Simulation summary

Formula; Space group; Case; Method; Remark; V/N [Å3/atom]; measured
CdGa2SnO6; P-3m1; -; CHGNet 0.3.0+D3(BJ) (machine-learned potential); -; 12.4; -
cubic SrMoO3; Pm-3m; -; PET-MAD-S 1.6 (machine-learned potential); -; 12.5; -
Ge2PbSnTe5; P3m1, trigonal; +1% biaxial strain parallel to (0001); rev-vdW-DF2; -; 30.5; -
BGa2InP4; P3m1, trigonal; -; GFN1-xTB (tight binding); -; 20.6; -
HfN4Zr3; Cmmm, orthorhombic; -; r2SCAN meta-GGA; -; 11.9; -
CuIn2Sn2; C2/c, monoclinic; -1% biaxial strain parallel to (100); GGA-PBEsol; -; 22.6; -
delta′-NNb; P63/mmc, hexagonal; initial structure: P63/mmc; PET-OMat-S (machine-learned potential); -; 10.9; volume = 10.55 Å³/atom (diffraction)
rock-salt CaS; Fm-3m, cubic; pressure: 1.5 GPa; GGA-PBEsol; -; 21.8; CaS (Fm-3m) at ambient pressure: volume = 23.03 Å³/atom (diffraction)
In6Se7; P21/m, monoclinic; -; GGA-PBEsol; -; 25.3; In6Se7 (P21): volume = 25.55 Å³/atom (diffraction)
Cd4S3Se; P3m1; -1% biaxial strain in the (0001) plane; Stillinger-Weber (force field); -; 25.1; -
AlB7N8; P-6m2, hexagonal; -; PBE+D3(BJ); -; 9.9; -
O8Si2SnTi; Pm, monoclinic; -; GGA-PBEsol; -; 9.5; -
GaO6Sc3; R3, rhombohedral; -1% biaxial strain parallel to (0001); PET-OMAD-S (machine-learned potential); -; 10.9; -
CoNiPtRu; Pmmm, orthorhombic; -; PET-OMat-S (machine-learned potential); -; 12.9; -
AlCe3; Pm-3m, cubic; -; DFT-LDA; -; 23.0; AlCe3 (P63/mmc): volume = 29.27 Å³/atom (diffraction)
Cd3S2Se2Zn; Pm, monoclinic; +2.4% biaxial strain parallel to (001); GGA-PBEsol; -; 25.7; -
O5RuW; Amm2, orthorhombic; +0.75% biaxial strain parallel to (010); r2SCAN meta-GGA; -; 13.1; -
CuFeSe2; P-42m, tetragonal; +3% biaxial strain parallel to (001); GGA-PBEsol; -; 19.7; unstrained CuFeSe2 (P-42c): volume = 21.12 Å³/atom (diffraction)
Ag3As; Pmm2, orthorhombic; -; rev-vdW-DF2; -; 18.1; -
InGaPSb; P3m1; -; GGA-PBE; -; 28.2; -
AgCo2F6; P42/mnm, tetragonal; -; PBE+U; -; 13.0; -
HfO2; P42/nmc, tetragonal; pressure: 8 GPa; DFT-LDA; -; 10.3; HfO2 (P21/c) at ambient pressure: volume = 11.53 Å³/atom (diffraction)
ClIn; Cmcm, orthorhombic; -; GGA-PBEsol; -; 27.5; ClIn (P213): volume = 29.56 Å³/atom (diffraction)
Co3Pt2Mn; P4/mmm; -; GGA-PBEsol; -; 12.1; -
BaO6SrTi2; P4/mmm, tetragonal; -; r2SCAN meta-GGA; -; 12.3; -
SZn; P63mc, hexagonal; -; PET-MAD-S 1.6 (machine-learned potential); -; 19.6; volume = 19.78 Å³/atom (16-layer polytype, diffraction)
In3As2P; P3m1; -; GFN1-xTB (tight binding); -; 27.5; -
Al8ErNi2Tb; Cmmm, orthorhombic; -; GGA-PBE; -; 17.4; -
α-MnTe; P63/mmc; no spin; GGA-PBE; -; 17.8; MnTe (P63/mmc): volume = 26.62 Å³/atom (diffraction)
trigonal Se; P3121, trigonal; -; MACE-MPA-0 (machine-learned potential); -; 32.1; volume = 27.10 Å³/atom (diffraction)
BGa2Ni3Ti3; Amm2, orthorhombic; +1% biaxial strain parallel to (001); SevenNet-l3i5 (machine-learned potential); doubtful: it relaxed to a cell whose proportions differ from the given one's by over 8%; 13.2; -
GeSi2Sn; P3m1, trigonal; +1.5% strain applied along the [0001] axis; MACE-MPA-0 (machine-learned potential); -; 24.8; -